Simulation summary

* Zr3Ti4N7 (C2/m): optB86b-vdW (remark: doubtful: it includes the strain energy of another functional's geometry) formation energy -1.92 eV per atom
* PdAuPb8 (C222): PET-OMAD-S (machine-learned potential) formation energy -0.07 eV per atom
* Sn6SiC5 (Cm): WC (remark: doubtful: it includes the strain energy of another functional's geometry) formation energy 0.92 eV per atom
* zinc blende MgS: PBEsol formation energy -1.42 eV per atom [experimental value: MgS (Fm-3m): formation enthalpy -345 kJ/mol (298 K, thermochemical tables)]
* HGaO2 (P213): LDA (remark: doubtful: it includes the strain energy of another functional's geometry) formation energy -1.81 eV per atom [experimental value: HGaO2 (Pnma): formation enthalpy -1.827 eV/atom (powder, from solubility measurements and heat-capacity entropy)]
* Ga7BAs8 (Pm): PBEsol formation energy -0.23 eV per atom
* Li2SnO3 (C2/c): r2SCAN (remark: doubtful: it includes the strain energy of another functional's geometry) formation energy -2.05 eV per atom
* CdF2, 2D slab: LDA formation energy -2.10 eV per atom
* CsAsF6 (R-3): PET-MAD-S 1.6 (machine-learned potential) formation energy -2.69 eV per atom
* SnGeSe2 (P4/mmm): PBEsol+SOC (remark: doubtful: it includes the strain energy of another functional's geometry) formation energy -0.29 eV per atom
* Nb3MoS7Se (P3m1): PBE+D3(BJ) formation energy -1.10 eV per atom
* Hg2SSe (Amm2): LDA (remark: doubtful: it includes the strain energy of another functional's geometry) formation energy -0.04 eV per atom
* MnFe2CoNi8 (P4mm): PET-OMat-S (machine-learned potential) formation energy -0.09 eV per atom
* NbWMoS6, 2D slab: PBE formation energy -0.91 eV per atom
* NaLaTi2Se6 (Amm2): LDA (remark: doubtful: it includes the strain energy of another functional's geometry) formation energy -1.14 eV per atom
* TaZrN2 (P-6m2): PBE formation energy -1.24 eV per atom
* KBiHfTiO6 (F-43m): PBEsol formation energy -2.55 eV per atom
* Cd2TiO4 (Pbam): SevenNet-l3i5 (machine-learned potential) formation energy -1.86 eV per atom
* Sc2TiAlO6 (P4/mmm): PBE formation energy -2.78 eV per atom
* ScVInC (P-6m2): PBEsol formation energy -0.50 eV per atom
* SnSi3O8 (P3m1): AM05 formation energy -2.21 eV per atom
* BaZrGe2Si2 (Imm2): PET-OMAD-S (machine-learned potential) formation energy -0.39 eV per atom
* Cs2IBr (P4/mmm): PBE+D3 formation energy -1.98 eV per atom
* Sr3HfTiO7 (I4mm): PBE (remark: doubtful: it includes the strain energy of another functional's geometry) formation energy -3.15 eV per atom
* BaSrTa2O6 (Amm2): PW91 (remark: doubtful: it includes the strain energy of another functional's geometry) formation energy -2.79 eV per atom
* Li2ScYS4 (C2/m): LDA (remark: doubtful: it includes the strain energy of another functional's geometry) formation energy -1.96 eV per atom
* HgZn2STe2 (P3m1): PBEsol formation energy -0.35 eV per atom
* GdLaRu4Si4 (Cmmm): PBEsol formation energy -0.90 eV per atom
* Ca2IrO4 (Cmce): r2SCAN formation energy -2.22 eV per atom
* CuSbS2 (C2/m): PET-MAD-S 1.6 (machine-learned potential) formation energy -0.17 eV per atom [experimental value: CuSbS2 (Pnma): formation enthalpy -126.9 kJ/mol (powder, 298 K, EMF with a Cu+ solid electrolyte)]
* ferroelectric LiNbO3 (R3c), initial symmetry: Cc (No. 9): RPBE (remark: doubtful: it includes the strain energy of another functional's geometry) formation energy -2.47 eV per atom [experimental value: formation enthalpy -1342 kJ/mol (rhombohedral, powder, 298 K, oxide melt solution calorimetry with thermochemical cycle)]
* CoAuTe4 (P21/c): PET-OMat-S (machine-learned potential) formation energy -0.11 eV per atom